Simulation summary

Within HSE06, In2Ge2O7 in Fd-3m, No. 227 is found to have a cell parameter a of 9.718 Å.
The Ca_Pu defect in PuCl3 in P63/m, No. 176 (1 in 6) was studied in PBEsol, where its cell parameter a equals 7.295 Å, its unit cell dimension c equals 4.128 Å, its avg. dopant–NN distance (9 neighbors) equals 2.881 Å and its per-atom volume change ΔV/V0 equals -0.454 %.
Pb substituting for Na in RbNa2AuO2 in Pnnm (1 in 16) was studied in r2SCAN, where its cell parameter a equals 5.655 Å, its b-axis lattice constant equals 10.15 Å, its unit cell dimension c equals 4.016 Å, its avg. dopant–NN distance (3 neighbors) equals 2.436 Å and its per-atom volume change ΔV/V0 equals 2.281 %.
The Y_La defect in La2Ni9Si in Cmmm, No. 65 (1 in 6) was studied in PBEsol, where its cell parameter a equals 5.015 Å, its b-axis lattice constant equals 8.295 Å, its unit cell dimension c equals 7.853 Å, its avg. dopant–NN distance (18 neighbors) equals 3.013 Å and its per-atom volume change ΔV/V0 equals -0.827 %.
The Ga_Sn defect in La3Sn4Bi in I4/mcm, No. 140 (1 in 16) was studied in r2SCAN, where its cell parameter a equals 8.766 Å, its unit cell dimension c equals 12.59 Å, its avg. dopant–NN distance (9 neighbors) equals 3.261 Å and its per-atom volume change ΔV/V0 equals -0.847 %.
Hf3MoFe8 in Cm, No. 8 was studied in PBEsol, where its cell parameter a equals 8.329 Å, its b-axis lattice constant equals 4.809 Å and its unit cell dimension c equals 8.342 Å.
Within r2SCAN+D3(BJ), TiMo3Se6Te2 in Imm2, No. 44 is found to have a cell parameter a of 3.391 Å, a b-axis lattice constant of 26.35 Å and a unit cell dimension c of 5.917 Å.
Within r2SCAN, CaFeGe2O6 in C2/c, No. 15 is found to have a cell parameter a of 10.20 Å, a b-axis lattice constant of 9.003 Å, a unit cell dimension c of 5.407 Å, a ρ of 4.640 g/cm³, a mean nearest-neighbour (NN) spacing of 1.836 Å and a lattice parameter β (conventional cell) of 103.5 deg. In the lab, it shows a = 10.178, b = 9.055, c = 5.432 Å (295 K, neutron powder diffraction, on the paper's own axes).
Mo substituting for W in W2C in P-31m (1 in 18) was studied in r2SCAN, where its cell parameter a equals 5.224 Å, its unit cell dimension c equals 4.747 Å, its avg. dopant–NN distance (3 neighbors) equals 2.116 Å and its per-atom volume change ΔV/V0 equals -0.011 %.
Ti6ZnGa in Pm-3, No. 200 was studied in r2SCAN, where its cell parameter a equals 5.043 Å.
Within r2SCAN+rVV10, the Cr_W defect (site 1 of 2) in W2TiMoTe8 in P3m1, No. 156 (1 in 6) is found to have a cell parameter a of 3.597 Å, a unit cell dimension c of 28.17 Å, an avg. dopant–NN distance (6 neighbors) of 2.696 Å and a per-atom volume change ΔV/V0 of 0.265 %.
The N_O defect (4-fold site) in LaSbO4 in C2/c, No. 15 (1 in 16) was studied in PBEsol, where its cell parameter a equals 7.208 Å, its b-axis lattice constant equals 11.25 Å, its unit cell dimension c equals 5.137 Å, its avg. dopant–NN distance (2 neighbors) equals 2.086 Å and its per-atom volume change ΔV/V0 equals 0.743 %.
A film with its surfaces parallel to the (100) planes of MgMnGe (about 8 Å thick) was studied in PBEsol, where its cell parameter a equals 3.829 Å, its b-axis lattice constant equals 6.452 Å, its mean nearest-neighbour (NN) spacing equals 2.527 Å and its height difference Δz between the highest and lowest atoms equals 6.019 Å.
The Mn_Cu defect in stannite-type Cu2CdSnTe4 (10% Mn) was studied in r2SCAN, where its cell parameter a equals 6.285 Å, its unit cell dimension c equals 12.45 Å, its avg. dopant–NN distance (4 neighbors) equals 2.729 Å and its per-atom volume change ΔV/V0 equals 1.649 %.
HfZrW2C4 in C2/m was studied in r2SCAN, where its cell parameter a equals 10.57 Å, its b-axis lattice constant equals 3.175 Å, its unit cell dimension c equals 5.504 Å, its ρ equals 12.51 g/cm³, its mean nearest-neighbour (NN) spacing equals 2.217 Å and its lattice parameter β (conventional cell) equals 100.0 deg.
Within r2SCAN+rVV10, the Be_Pt defect in PtTe in R-3m, No. 166 (1 in 14) is found to have a cell parameter a of 3.956 Å, a unit cell dimension c of 20.14 Å, an avg. dopant–NN distance (6 neighbors) of 2.557 Å and a per-atom volume change ΔV/V0 of -0.821 %.
Within HSE06, Ag2In2S3Te in C2 is found to have a cell parameter a of 13.08 Å, a b-axis lattice constant of 6.009 Å, a unit cell dimension c of 6.135 Å and a lattice parameter β (conventional cell) of 116.8 deg.
Within r2SCAN+D3(BJ), Sb4Se3 in R-3m, No. 166 is found to have a cell parameter a of 4.117 Å and a unit cell dimension c of 80.86 Å.
Within HSE06, the Co_Ga defect in orthorhombic perovskite LaGaO3 (1 in 8) is found to have a cell parameter a of 5.500 Å, a b-axis lattice constant of 7.798 Å and a unit cell dimension c of 5.505 Å.
Ru substituting for Ir in MgIrCuAl in F-43m (1 in 8) was studied in r2SCAN, where its cell parameter a equals 6.054 Å, its avg. dopant–NN distance (8 neighbors) equals 2.615 Å and its per-atom volume change ΔV/V0 equals -0.159 %.
Within PBEsol, CsSnF2Br in Cm, No. 8 is found to have a cell parameter a of 7.022 Å, a b-axis lattice constant of 7.132 Å, a unit cell dimension c of 6.021 Å, a ρ of 4.130 g/cm³, a mean nearest-neighbour (NN) spacing of 2.410 Å and a lattice parameter β (conventional cell) of 99.83 deg.
Within r2SCAN, TiNi5Cu2 in I4/mmm, No. 139 is found to have a cell parameter a of 3.597 Å, a unit cell dimension c of 13.79 Å, a ρ of 8.719 g/cm³, a mean nearest-neighbour (NN) spacing of 2.483 Å and a min. internuclear distance of 2.477 Å.
The Ni_Sn defect in chalcopyrite ZnSnP2 in I-42d, No. 122 (1 in 10) was studied in r2SCAN, where its cell parameter a equals 5.603 Å, its unit cell dimension c equals 11.25 Å, its avg. dopant–NN distance (4 neighbors) equals 2.242 Å and its per-atom volume change ΔV/V0 equals -2.300 %.
Within HSE06, ScMnF5 in C2/c is found to have a cell parameter a of 8.883 Å, a b-axis lattice constant of 6.506 Å and a unit cell dimension c of 7.787 Å.
Within PBEsol, a film with its surfaces parallel to the (110) planes of ScPtSn (about 9 Å thick) is found to have a cell parameter a of 4.483 Å, a b-axis lattice constant of 6.340 Å, a mean nearest-neighbour (NN) spacing of 2.645 Å and a height difference Δz between the highest and lowest atoms of 6.768 Å.
Fe3Co4Al in P4/mmm, No. 123 was studied in PBEsol, where its cell parameter a equals 3.969 Å and its unit cell dimension c equals 5.626 Å.
Sr2AlGeP in P21/m, No. 11 was studied in r2SCAN, where its cell parameter a equals 7.556 Å, its b-axis lattice constant equals 4.257 Å, its unit cell dimension c equals 9.377 Å, its ρ equals 3.529 g/cm³, its mean nearest-neighbour (NN) spacing equals 2.604 Å and its lattice parameter β (conventional cell) equals 107.4 deg.
Within r2SCAN, Sc4FeBi in C2/c is found to have a cell parameter a of 8.404 Å, a b-axis lattice constant of 12.50 Å, a unit cell dimension c of 5.651 Å, a ρ of 5.379 g/cm³, a mean nearest-neighbour (NN) spacing of 2.675 Å and a lattice parameter β (conventional cell) of 112.3 deg.
Ta substituting for Sn in rock-salt SnSe in Fm-3m (1 in 16) was studied in r2SCAN, where its cell parameter a equals 5.989 Å, its avg. dopant–NN distance (6 neighbors) equals 2.708 Å and its per-atom volume change ΔV/V0 equals -1.623 %.
Zr substituting for U in UAgCu4 in F-43m (1 in 4) was studied in PBEsol (remark: not the ground state), where its cell parameter a equals 6.995 Å, its avg. dopant–NN distance (16 neighbors) equals 2.908 Å and its per-atom volume change ΔV/V0 equals -1.628 %.
Within r2SCAN, the Hf_Ti defect in Zr3Ti3GaSb2 in P-62m, No. 189 (11.1% Hf) is found to have a cell parameter a of 7.283 Å, a unit cell dimension c of 3.935 Å, an avg. dopant–NN distance (12 neighbors) of 3.048 Å and a per-atom volume change ΔV/V0 of 0.970 %.
V substituting for Ti in TiCoAs in Pnma (1 in 8) was studied in PBEsol, where its cell parameter a equals 6.122 Å, its b-axis lattice constant equals 3.655 Å, its unit cell dimension c equals 6.955 Å, its avg. dopant–NN distance (11 neighbors) equals 2.702 Å and its per-atom volume change ΔV/V0 equals -0.725 %.